First-principles data

Q: What does rev-vdW-DF2 give for cotunnite-type strontium hydride?
A: The lattice constant a is 6.307 Å, the lattice constant b is 3.826 Å and the lattice constant c is 7.270 Å.
Experiment gives it a = 6.361, b = 3.857, c = 7.303 Å (293 K, diffraction, on the paper's own axes).

Task: estimate the BLYP result for RbClO₃ (rubidium chlorate) [R3m, #160] (remark: it relaxed far from the starting structure; the highest of several in any direction).
Answer: LO phonon at Γ 916 cm⁻¹

Task: estimate the OFR2 result for skutterudite CeFe₄P₁₂.
Answer: isotropic shear modulus 139 GPa, isotropic Young's modulus 327 GPa, isotropic Poisson's ratio 0.173, elastic constant C11 367 GPa, elastic constant C12 66.2 GPa and elastic constant C13 66.2 GPa

Task: estimate the PBE+D3 result for Hg₃Se₂Br₂ [C2/m, #12].
Answer: formation energy -0.34 eV per atom

Task: estimate the vdW-DF2 result for BiSeI [Pnma].
Answer: calculated least direct gap 1.35 eV
When BiSeI (Pnma) is measured, the smallest direct gap is 1.39 eV (film, room-temperature photoluminescence peak).

Task: estimate the rev-vdW-DF2 result for NiTa₂O₆ (nickel tantalate) [P4₂/mnm, #136].
Answer: longitudinal speed of sound 6.08 km/s, transverse speed of sound 3.19 km/s and Debye temperature 462 K

Task: estimate the B3LYP result for Fe3Al [Fm-3m].
Answer: volume 12.8 Å³ per atom

Task: estimate the r²SCAN+U result for YCrO4 [I41/amd].
Answer: spin moment of Cr 0.80 μB

Task: estimate the DD-RSH-CAM with spin-orbit coupling result for TlAsS₂ [P2₁/c, #14] (using the r2SCAN-rVV10 relaxed structure).
Answer: calculated band gap 2.28 eV
When TlAsS2 (P21/c) is measured, the band gap is 1.8 eV (lorandite).

Q: What does AM05 give for KI (potassium iodide) [Fm3̄m, #225]?
A: The TO phonon at Γ is 85.1 cm⁻¹.
In experiments on KI (Fm-3m), the zone-centre TO phonon is 101 cm⁻¹ (table mostly at 300 K).

Q: What does DFT (PBEsol) give for CaTe₂O₅ [P2₁/c, #14]?
A: The lattice constant a is 9.403 Å, the lattice constant b is 5.693 Å, the lattice constant c is 11.032 Å and the cell angle β is 114.88 degrees.

Q: What does BEEF-vdW give for Li₂SiO₃ (lithium metasilicate) [Cmc2₁, #36]?
A: The calculated least direct gap is 5.69 eV.

Task: estimate the HSE06 hybrid DFT result for BiCu3O2(SeO3)2Cl [Pmmn].
Answer: spin moment of Cu 0.75 μB

Task: estimate the HSE06 hybrid DFT result for Cs₂HfF₆ (cesium hexafluorohafnate) [P3̄m1, #164].
Answer: volume 20.5 Å³ per atom
In experiments on it, the volume is 19.65 Å³/atom (diffraction).

Q: What does PBE0 give for Na2Mg(CO3)2 [R-3]?
A: The bulk modulus is 70 GPa.
As measured, Na2Mg(CO3)2 (R-3) has a bulk modulus of 71.1 GPa (single crystal, synchrotron single-crystal XRD in a diamond-anvil cell to 13.7 GPa).

Q: What does r2SCAN meta-GGA give for Bi₂MnTe₄ (manganese bismuth telluride) [R3̄m, #166]?
A: The isotropic Young's modulus is 34.5 GPa, the isotropic Poisson's ratio is 0.255, the elastic constant C11 is 64.0 GPa, the elastic constant C12 is 20.9 GPa, the elastic constant C13 is 12.0 GPa and the elastic constant C33 is 23.1 GPa.

Q: What does HSE06+D3 give for sellaite (magnesium fluoride)?
A: The lattice constant a is 4.601 Å and the lattice constant c is 3.035 Å.
In the lab, MgF2 (P42/mnm) shows a = 4.64, c = 3.06 Å (rutile).

Task: estimate the HSEsol result for magnesium aluminum oxide spinel.
Answer: electronic permittivity 2.88
Experimentally, MgAl2O4 (Fd-3m) has an electronic permittivity of 2.95 (square of refractive index, labelled sodium D line).

Q: What does optB86b-vdW give for SrSn2Se4 [Fdd2] (remark: it relaxed far from the starting structure)?
A: The volume is 29.7 Å³ per atom.
Experimentally, it has a volume of 28.99 Å³/atom (293 K, diffraction).

Q: What does rev-vdW-DF2 give for AlV4S8 [F-43m]?
A: The spin moment of V is 0.42 μB.

Q: What does r²SCAN0 give for monteponite (cadmium(II) oxide)?
A: The static dielectric constant is 15.9.
As measured, it has a static permittivity of 21.9.

Q: What does r²SCAN+D4 give for C15 LaRu₂ [Fd3̄m, #227]?
A: The spin moment of La is 0.03 μB and the spin moment of Ru is 0.18 μB.

Q: What does r²SCANh give for bismuthinite (bismuth(III) sulfide) [Pnma, #62]?
A: The static dielectric constant is 63.5.
In experiments on it, the static permittivity is 100 (single crystal).

Task: estimate the r²SCAN+rVV10 result for Na₂B₈O₁₃ (disodium octaborate) [P2₁/c, #14].
Answer: cohesive energy 6.49 eV per atom